Calculated properties

GGA-PBEsol run on cubic Ta in Im-3m, (110) surface plane, film thickness 11.6 Å finished: WF = 4.85 eV; vs experiment: work function 4.8 eV (bcc, single crystal, (110) face, thermionic emission)
GGA-PBEsol run on Ti2CN in R-3m, (11-20) surface, 6.0 Å film finished: WF = 3.78 eV
r²SCAN run on rhombohedral Li5TlIn in R3m, (11-20) surface plane, film thickness 4.6 Å finished: WF = 2.95 eV
GGA-PBEsol run on Al3Ag, thin film exposing the (111) face, ca. 9 Å thick, outermost silver exchanged for tin finished: WF = 4.24 eV
rev-vdW-DF2 run on NaCl-type LaSb, (001) surface plane, film thickness 19.6 Å finished: WF = 4.05 eV
vdW-DF2 run on rhombohedral B2NP in R3m, (11-20) surface plane, film thickness 4.4 Å finished: WF = 5.61 eV
GGA-PBE run on trigonal TaNbC in P3m1, (11-20) surface plane, film thickness 4.7 Å finished: WF = 3.53 eV
DFT-LDA run on L10 PtZn, (110) surface plane, film thickness 6.1 Å finished: WF = 4.88 eV
r²SCAN run on trigonal AuCoAs2 in P-3m1, (11-20) surface plane, film thickness 7.7 Å finished: WF = 5.03 eV
GGA-PBEsol run on Ru, (0001) surface plane, film thickness 12.7 Å finished: WF = 5.15 eV; vs experiment: work function 5.4 eV (hcp, single crystal, (0001) face)
GGA-PBE run on rhombohedral PtCoOSe in R3m, (11-20) surface plane, film thickness 9.2 Å finished: WF = 4.92 eV
r²SCAN run on hexagonal TiNiGa in P-62m, (10-10) surface plane, film thickness 17.4 Å finished: WF = 4.31 eV
HSE run on orthorhombic C in Fmmm, 2D sheet, 1-layer finished: WF = 4.29 eV; vs experiment: C (graphene, P63/mmc): work function 4.5 eV (monolayer, UPS)
vdW-DF-cx run on tetragonal Y2Pd2Pb in P4/mbm, (100) surface plane, film thickness 7.7 Å finished: WF = 2.79 eV
DFT-LDA run on TiS2, 2D sheet (remark: doubtful) finished: WF = 5.94 eV
GGA-PBEsol run on MnP-type NiSi, (100) surface plane, film thickness 10.3 Å finished: WF = 4.89 eV; vs experiment: NiSi (Pnma): work function 4.82 eV